Crystal	Symmetry	System	Functional	Volume [Å³ per atom]	lab value
CaCoGe₂Ni	I-4m2	biaxially strained by -3% in the (001) plane	LDA	15	-
Al₃NiZr₂	R-3m	-	PBEsol	16	-
α-As	-	pressurized to 2 GPa	r2SCAN+D3(BJ)	21	As (R-3m) at ambient pressure: volume 21.33 Å³/atom (78 K, diffraction)
GaIn₅Te₈	I-4	+3% [001] uniaxial strain	PBEsol	32	-
Cr3Rh13	Amm2	at 8 GPa	SevenNet-l3i5 (machine-learned potential)	13	-
AuCu₃La₄Rh₂	Cm	biaxially strained by +1% in the (001) plane	PET-MAD-S 1.6 (machine-learned potential)	23	-
V2S5	P21/m	-	rev-vdW-DF2	20	-
CeCo2Si2	I4/mmm	-	PBEsol	15	volume 15.34 Å³/atom (diffraction)